Computed values

Calculations on trigonal ordered HgBe2S1.5Se1.5 [P3m1] with SOGGA yield a V/N of 18.8 Å³ per atom.
With MACE-MPA-0 (machine-learned potential), we obtain for orthorhombic Sn8AuAg [C222] a V/N of 26.3 Å³ per atom.
With optB86b-vdW, we obtain for tetragonal GaAg2Ca3 [P4/mmm] a V/N of 24.3 Å³ per atom.
Calculations on hexagonal AlPd2Sr [P63/mmc] with DFT (PBEsol) yield a V/N of 21.3 Å³ per atom.
With DFT (r2SCAN), we obtain for orthorhombic KPS3 [Immm] a V/N of 26.5 Å³ per atom.
With SCAN+rVV10, we obtain for monoclinic TeBr3 [Cm] (at 2 GPa) a V/N of 30.3 Å³ per atom.
With PET-OMat-S (machine-learned potential), we obtain for monoclinic ordered Sr0.5Ca0.5SnTe1.5S0.5 [Pm] a V/N of 33.3 Å³ per atom.
With hybrid DFT (HSE06), we obtain for monoclinic Cs2I2S5O [Cm] a V/N of 33.5 Å³ per atom.
With PET-OMAD-S (machine-learned potential), we obtain for orthorhombic TiNbTaN3 [Amm2] a V/N of 10.3 Å³ per atom.
Calculations on MgGe2O5 [Cmcm] with rigid-ion Morse (force field) yield a V/N of 10.8 Å³ per atom.
With MACE-MPA-0 (machine-learned potential), we obtain for Y2AgAuTe [P-6m2] (at 1.5 GPa) a V/N of 26.3 Å³ per atom.
With DFT (r2SCAN), we obtain for triclinic SnGeSi [P-1] a V/N of 25.5 Å³ per atom.
Measurements on unstrained ZnAg2SiO4 (Pc) find a volume of 12.98 Å³/atom (diffraction). With DFT (r2SCAN), we obtain for monoclinic ZnAg2SiO4 [Pc] (+3% biaxial strain in the (001) plane) a V/N of 13.3 Å³ per atom.
With mBEEF, we obtain for hexagonal Nb4MoN5 [P-6m2] a V/N of 10.5 Å³ per atom.
With PET-MAD-S 1.6 (machine-learned potential), we obtain for orthorhombic Sc3As2S [Immm] (at 10 GPa) a V/N of 17.8 Å³ per atom.
With DFT (PBEsol), we obtain for orthorhombic Y3MgO [Pmmm] a V/N of 22.4 Å³ per atom.
In experiments on unstrained C (R-3m), the volume is 8.74 Å³/atom (diffraction). With DFT (LDA), we obtain for rhombohedral graphite (carbon) (-2% uniaxial strain along [11-20]) a V/N of 8.4 Å³ per atom.
Calculations on tetragonal GaYP2 [P-4m2] with AM05 yield a V/N of 25.4 Å³ per atom.
Calculations on rhombohedral ordered Mg0.25Hg0.75Se0.25Te0.75 [R3m] with DFT (LDA) yield a V/N of 32.2 Å³ per atom.
With DFT (r2SCAN), we obtain for MgZnAl [I4mm] a V/N of 17.1 Å³ per atom.
With hybrid DFT (HSE06), we obtain for Hf2ZrTiSi2 [Fmm2] a V/N of 18.1 Å³ per atom.
With r2SCAN+rVV10, we obtain for trigonal VPt3Se2Te6 [P3m1] a V/N of 24.8 Å³ per atom.
Calculations on orthorhombic AlRuMo2 [Immm] with DFT (r2SCAN) yield a V/N of 14.5 Å³ per atom.
Calculations on cubic AuNa3O [Pm-3m] (+2% biaxial strain in the (001) plane) with MACE-MPA-0 (machine-learned potential) yield a V/N of 21.0 Å³ per atom.